DFT results

HSE06 predicts that Bi2O2Se (Immm) (on the lattice of Bi2O2S) has a median energy of optical excitations of 4.631 eV.

r2SCAN+SOC predicts that TiRuSi (Pnma) has a N(E) within ~0.4 eV of E_F of 0.442 states/eV per atom.

PBEsol+DMFT predicts that IrNi5 (C2/m) (+1.6% uniaxial strain along [001], other dimensions held) has a largest persistent d-electron local moment in the paramagnet of 0.273 μ_B, a max. instantaneous d moment of 1.059 μ_B and an effective mass enhancement of 1.703.

PBEsol+DMFT gives Hf3V2C3N2 (I4/mmm) a largest persistent d-electron local moment in the paramagnet of 0.286 μ_B, a max. instantaneous d moment of 1.795 μ_B and an effective mass enhancement of 1.251.

rVV10 gives C4H4I2ZnN2 (No. 15) a V/N of 15.0 Å3/atom.

r²SCAN gives SrZnF4 (No. 63) a formation energy from the elements of -3.37 eV atom⁻¹.

r²SCAN predicts that LiY2RuO6 (No. 14) has a maximum atom-resolved spin moment of 2.036 μ_B.

rMS-RPBEl gives SmNi3B2 (No. 191) a V/N of 11.3 Å3/atom.

PBEsol predicts that NaLaCu2I6 (No. 148) has a V/N of 37.3 Å3/atom.

rev-vdW-DF2 gives C3S8 (No. 2) (under 6 GPa pressure) a calculated minimum direct band gap of 1.329 eV.

r²SCAN predicts that CrB-type YSi (No. 63) (shear strain of +2.25% between the [001] and [010] directions) has a N(E) within ~0.2 eV of E_F of 0.479 states/eV per atom, a mean carrier speed at the Fermi energy of 4.672 10⁵ m/s, an E(ε) − E(0) of 1.870 meV per atom and a τ of 1.200 GPa.

r²SCAN predicts that Cr3Si-type V3Pt has a N(E) within ~0.2 eV of E_F of 1.321 states/eV per atom, an arithmetic mean of the Voigt and Reuss shear moduli of 110.1 GPa, a Young's modulus E in the Hill approximation of 285.8 GPa, a C11 of 432.6 GPa, a C12 of 137.6 GPa and a C44 of 90.39 GPa.

PBEsol+DMFT gives HfTi2Cr2N5 (R3m) (R3m order with 10% unlike pairs) (remark: not the ground state) a largest persistent d-electron local moment in the paramagnet of 2.744 μ_B and a max. instantaneous d moment of 2.999 μ_B.

LDA gives CoAg5 (No. 65) (remark: not the ground state) a net spin moment of 0.26 μ_B/atom.

optB88-vdW predicts that MnIrCoPb (F-43m) (on the lattice of MnIrCoGe) has a net spin moment of 1.25 μ_B/atom.

MACE-MPA-0 (machine-learned potential) predicts that PtTe (No. 84) has a formation energy from the elements of -0.29 eV atom⁻¹.

LAK predicts that 3R-MoSe2 (No. 160) (uniaxial strain ε = +1% along [0001]) has a hole conductivity effective mass (directional harmonic mean) of 0.980 m₀. As measured, MoSe2 (P63/mmc) has a hole mass of 0.6 m_e (monolayer, 80 K, micro-ARPES).

PBEsol+SOC predicts that rock-salt YTe (No. 225) has a N(E) within ~0.2 eV of E_F of 0.554 states/eV per atom and a mean carrier speed at the Fermi energy of 8.100 10⁵ m/s.

r2SCAN+SOC gives Nb3WFe2 (No. 123) (ferromagnetically ordered) a N(E) within ~0.4 eV of E_F of 0.785 states/eV per atom, a maximum atom-resolved spin moment of 2.135 μ_B and a largest magnitude of the atomic orbital moment μ_L of 0.057 μ_B.

PBEsol predicts that AlMo5 (No. 65) ((010)-plane biaxial strain: +0.75%) has a N(E) within ~0.2 eV of E_F of 0.817 states/eV per atom, an E(ε) − E(0) of 1.652 meV per atom and a mean biaxial stress (tension positive) of 2.440 GPa.

PBEsol gives ZrSiS4 (No. 141) (under 2 GPa pressure) a V/N of 20.3 Å3/atom.

PBEsol predicts that Ba3GeTe4 (No. 123) has a m_e* of 0.18 m₀.

PBEsol gives Ba2TlVO6 (No. 148) a frequency of the lowest Γ-point optical mode (negative values denote imaginary frequencies) of 24.04 cm-1, a mean electronic dielectric constant ε_∞ of 7.112 and a n_avg (long-wavelength limit, mean over directions) of 2.667.

PET-MAD-S 1.6 (machine-learned potential) gives MgZrPd2 (No. 225) a formation energy from the elements of -0.69 eV atom⁻¹.

G0W0+BSE gives PF3 (No. 40) ((100)-plane biaxial strain: +1.5%) a lowest direct exciton binding energy of 2.928 eV, a lowest optically allowed excitonic transition energy of 7.585 eV and a BSE refractive index at 589 nm of 1.391.

HSE06 gives TiAg2Al (No. 225) (lattice fixed to that of TiCu2Al) a C44 of 152.2 GPa and a Poisson's ratio from the Hill-averaged bulk and shear moduli of 0.396.

r²SCAN predicts that YbRh3B2 (No. 191) has a V/N of 12.8 Å3/atom.

optB88-vdW predicts that LaPtPb2Si (I4mm) (-2.4% uniaxial strain along [110]) has a N(E) within ~0.2 eV of E_F of 0.464 states/eV per atom, an E(ε) − E(0) of 2.833 meV per atom and a uniaxial stress (tension positive) of -1.410 GPa.

HSE12+SOC predicts that PtAg3 (I4/mmm) has a V/N of 16.8 Å3/atom.

HSE06 predicts that Ag3BiSe4 (No. 121) (remark: doubtful: it includes the strain energy of another functional's geometry) has a formation energy from the elements of -0.11 eV atom⁻¹.

PBEsol gives Na2Te5 (No. 12) (remark: without LO-TO splitting) a maximum zone-center phonon frequency (no LO-TO splitting) of 144 cm-1.

vdW-DF-cx predicts that Hf2TiW3C2 (No. 156) (+2.25% biaxial (0001) strain at constant perpendicular cell length) has a N(E) within ~0.2 eV of E_F of 1.007 states/eV per atom.